{"formula": "K₃NCl₆", "sg": "C2/m", "xc": "hybrid DFT (HSE06)", "calculated minimum direct band gap [eV]": 3.87}
{"formula": "La2ReO6", "sg": "P21/c", "xc": "a test of r2SCAN's magnetic order (no splitting calculated)", "HSE06 mean altermagnetic band splitting [eV]": 0.000}
{"formula": "NbTe₂Br₂", "sg": "C2/m", "xc": "r2SCAN+rVV10", "formation enthalpy [eV atom⁻¹]": -0.68}
{"formula": "In₂AgPSe₂", "sg": "I4̄m2", "xc": "DFT (r2SCAN)", "ρ_calc [g/cm³]": 5.34, "decomposition energy ΔE_d (compound minus competing phases) [meV atom⁻¹]": 8, "cohesive energy of the solid [eV atom⁻¹]": 3.16}
{"formula": "FeAcO₃", "sg": "Pm3̄m", "xc": "r2SCAN+U", "largest atom-resolved magnetic moment [μ_B]": 3.90, "saturation magnetisation μ_0M_s [T]": 0.00, "FM stabilisation energy against the most favourable competing order [meV per magnetic atom]": -310}
{"formula": "VAlF₆", "sg": "R3̄", "xc": "r2SCAN+U", "calculated electronic band gap [eV]": 1.85}
{"formula": "SmMgSn", "sg": "P4/nmm", "xc": "DFT (r2SCAN)", "V/N [A^3/atom]": 26.4}
{"formula": "LiHS·H₂O", "sg": "Pmn2₁", "xc": "optB86b-vdW", "energy per unit area required to peel a layer from the bulk [meV/Å²]": 17.2}
{"formula": "W₂Cl₆F", "sg": "P4₂/mmc", "xc": "r2SCAN+U", "ρ_calc [g/cm³]": 4.21}
{"formula": "LiNa₂PO₄", "sg": "Cmc2₁", "xc": "DFT (r2SCAN)", "formation enthalpy [eV atom⁻¹]": -2.38}
{"formula": "BaGeP₂", "sg": "I4̄2d", "case": "nonmagnetic calculation", "xc": "DFT (PBE)", "ρ_calc [g/cm³]": 4.28, "cohesive energy of the solid [eV atom⁻¹]": 3.74}
{"formula": "WIn₂O₄", "sg": "C2/c", "xc": "DFT (PBE)", "V/N [A^3/atom]": 28.0}
{"formula": "TcTaHf₂", "sg": "P4mm", "xc": "r2SCAN+rVV10", "ρ_calc [g/cm³]": 14.19, "cohesive energy of the solid [eV atom⁻¹]": 7.32, "electronic DOS g(E_F) [per eV per atom]": 0.948}
{"formula": "In₃Rh₄Ce", "sg": "Cmmm", "xc": "DFT (PBE)", "V/N [A^3/atom]": 18.0}
{"formula": "CdS₂O₇ (cadmium disulfate)", "sg": "P1̄", "xc": "DFT (r2SCAN)", "G-modulus [GPa]": 12.9, "Young's modulus E [GPa]": 32}
{"formula": "MoVLiO₆", "sg": "Cm", "xc": "r2SCAN+rVV10", "ρ_calc [g/cm³]": 4.05, "decomposition energy ΔE_d (compound minus competing phases) [meV atom⁻¹]": 9, "cohesive energy of the solid [eV atom⁻¹]": 5.64}
{"formula": "Tl₂MgLi", "sg": "R3̄m", "xc": "DFT (r2SCAN)", "V/N [A^3/atom]": 23.5}
{"formula": "AgFeS₂ (silver iron sulfide)", "sg": "R3m", "xc": "DFT (r2SCAN)", "formation enthalpy [eV atom⁻¹]": -0.32}
{"formula": "Pt₃Th₃As₄", "sg": "P3m1", "xc": "r2SCAN+rVV10", "ρ_calc [g/cm³]": 11.58, "decomposition energy ΔE_d (compound minus competing phases) [meV atom⁻¹]": 184, "cohesive energy of the solid [eV atom⁻¹]": 6.09, "electronic DOS g(E_F) [per eV per atom]": 0.60}
{"formula": "Cu(OH)F", "sg": "P212121", "xc": "r2SCAN+rVV10", "largest atom-resolved magnetic moment [μ_B]": 0.70, "saturation magnetisation μ_0M_s [T]": 0.00, "FM stabilisation energy against the most favourable competing order [meV per magnetic atom]": -19}
{"formula": "Pt₃Ni₄V₂Ti", "sg": "Cm", "xc": "DFT (r2SCAN)", "V/N [A^3/atom]": 12.9}
{"formula": "TlAuI2", "sg": "I41/amd", "xc": "DFT (r2SCAN)", "V/N [A^3/atom]": 38.7}
{"formula": "Cs2LiAs7", "sg": "P21", "xc": "r2SCAN+rVV10", "calculated electronic band gap [eV]": 1.74}
{"formula": "ScNdSb", "sg": "I4/mmm", "xc": "DFT (PBE)", "ρ_calc [g/cm³]": 6.25, "decomposition energy ΔE_d (compound minus competing phases) [meV atom⁻¹]": 10, "electronic DOS g(E_F) [per eV per atom]": 1.18}
{"formula": "PdKF₃", "sg": "I4/mcm", "xc": "hybrid DFT (HSE06)", "formation enthalpy [eV atom⁻¹]": -2.04}
{"formula": "double perovskite ReFeCa₂O₆", "xc": "DFT (r2SCAN)", "magnetic moment [μB per atom]": 0.00, "experiment": "saturation moment per atom 0.312 μB (polycrystal, 4 K, extraction magnetometry at 30 T)"}
{"formula": "Cr₃AlZn₂Se₈", "sg": "R3̄m", "xc": "DFT (r2SCAN)", "formation enthalpy [eV atom⁻¹]": -0.89}
{"formula": "CoZrAs", "sg": "Pnma", "xc": "DFT (r2SCAN)", "remark": "the magnetic order is undecided", "magnetic moment [μB per atom]": 0.00}
{"formula": "Ga₈Zn₉Sr₂", "sg": "R3̄m", "xc": "DFT (r2SCAN)", "formation enthalpy [eV atom⁻¹]": -0.15}
{"formula": "CuNiLi₄N₂", "sg": "P6/mmm", "case": "double counting: following, kelvin: 1200", "xc": "PBEsol+DMFT at 1200 K, paramagnetic", "E_g (DMFT, paramagnetic) [eV]": 0.4, "largest long-lived local moment of the paramagnet along a single axis from dynamical mean-field theory [μ_B]": 0.9, "maximum root-mean-square z component of the instantaneous local moment in DMFT [μ_B]": 1.13}
{"formula": "Mn₅F₁₂", "sg": "R3̄", "xc": "r2SCAN+U", "V/N [A^3/atom]": 13.1}
{"formula": "ZnFe₃", "sg": "Pm3̄m", "xc": "DFT (r2SCAN)", "ρ_calc [g/cm³]": 8.00, "decomposition energy ΔE_d (compound minus competing phases) [meV atom⁻¹]": 25, "cohesive energy of the solid [eV atom⁻¹]": 3.85, "electronic DOS g(E_F) [per eV per atom]": 0.67}